First-principles data

With r2SCAN meta-GGA, we obtain for GaCaSiH (space group P3m1) a calculated band gap of 0.5 eV.
Calculations on gallium chloride (GaCl$_3$) (space group R$\bar{3}$c) with DFT (PBEsol) yield a calculated minimum direct band gap of 1.790 eV.
With MACE-MPA-0 (machine-learned potential), we obtain for yttrium aluminum nitride (YAlN$_2$) (space group P3m1) a softest optical mode frequency at q = 0 (negative if unstable) of 145.0 cm⁻¹.
With DFT (PBEsol), we obtain for aluminum antimonide (AlSb) (ε_[110] = +1.5%, uniaxial) a bulk modulus B of 52 GPa. Measurements on unstrained AlSb (F-43m) find a bulk modulus of 58.1 GPa.
With DFT (PBEsol), we obtain for Ruddlesden-Popper SnBa$_2$O$_4$ a cell volume per atom of 16 Å^3/atom. Experiment gives SnBa2O4 (I4/mmm) a volume of 16.17 Å³/atom (diffraction).
Calculations on HfTiCN (space group P4/mmm) with DFT (PBEsol) yield a ΔH$_f$ of -1.4 eV atom⁻¹.
Calculations on zirconium molybdenum aluminum nitride (Zr$_3$MoAl$_2$N$_2$) (space group P3m1) (cell parameters taken from Ti$_3$MoAl$_2$N$_2$) with r2SCAN meta-GGA yield a mean density of states in a window of roughly ±0.2 eV centred on E$_F$ of 0.342 states/eV per atom.
With r2SCAN meta-GGA, we obtain for Li$_8$Se$_3$S (space group Pm$\bar{3}$m) an enthalpy of mixing ΔH$_{mix}$ from the Fm$\bar{3}$m end members Li$_2$S and Li$_2$Se of 4.747 meV per atom.
Calculations on molybdenum vanadium carbide (MoVC$_2$) (space group P$\bar{3}$m1) with r2SCAN meta-GGA yield a bulk resistivity at room temperature of 46 μΩ cm.
Calculations on NaCl-type ScSe (ε_[110] = +0.75%, uniaxial) with DFT (PBEsol) yield a ρ$_{calc}$ of 5.231 g/cm³, an average nearest-neighbor distance of 2.697 Å, a shortest Se–X distance (X in the first shell) of 2.697 Å, a longest center-to-vertex distance in the Se coordination polyhedron of 2.701 Å and a strain averaged over the two transverse directions of -0.258 %.
With PET-MAD-S 1.6 (machine-learned potential), we obtain for intermetallic TiTaRhAl (space group P4mm) a ΔH$_f$ of -0.5 eV atom⁻¹.
Calculations on MoP (space group P-6m2) (-0.75% uniaxial strain along [1-100]) with DFT (PBEsol) yield a mean density of states in a window of roughly ±0.2 eV centred on E$_F$ of 0.379 states/eV per atom, a mean magnitude of the group velocity on the Fermi surface of 6.358 10⁵ m/s, an isotropically averaged Drude plasma energy of 5.588 eV, a (ρλ)_avg over directions of 10.96 10⁻¹⁶ Ω m², an elastic strain energy of 0.737 meV per atom and a uniaxial stress σ (positive in tension) of -2.221 GPa.